Simulation summary

Hf4N3 [R-3m, rhombohedral], biaxially strained by -1.5% in the (0001) plane / TM / mean density of states in a window of roughly ±0.2 eV centred on E_F 0.396 states/eV per atom
SnPtS2Se2 [Pm, monoclinic] / GW (G0W0 from r2SCAN) / computed direct band gap 1.236 eV
Cs4Au2PBi [Amm2, orthorhombic] / optB88-vdW / enthalpy of formation -0.6 eV per atom
Co2Cu5Al [R-3m, rhombohedral], uniaxial strain ε = +0.75% along [0001] / MACE-MPA-0 (machine-learned potential) / cell volume per atom 12 Å^3/atom
ScTiPd6 [P4/mmm, tetragonal], biaxially strained by +1% in the (001) plane / r2SCAN / computed band gap 0.0 eV
BaNi4InO7 [F-43m] / PBEsol / mean density of states in a window of roughly ±0.4 eV centred on E_F 0.675 states/eV per atom / spin polarization around the Fermi energy -71.61 % / largest single-site spin moment (m_max) 1.554 μ_B
GdAgS2 [R-3m, rhombohedral] / HSE06 / average electron effective mass 0.90 m_e
CuVO3 [Im-3], +1.6% biaxial strain in the (111) plane / r2SCAN / a-axis lattice constant 7.253 Å / ρ 5.661 g/cm³ / average nearest-neighbor distance ⟨d_NN⟩ 1.943 Å / shortest Cu–neighbor distance in the first coordination shell 1.947 Å / longest Cu bond length in the first coordination shell 2.598 Å / strain along the (111) plane normal -1.571 % [experimental value: unstrained CuVO3 (Im-3): a = 7.248 Å (polycrystal)]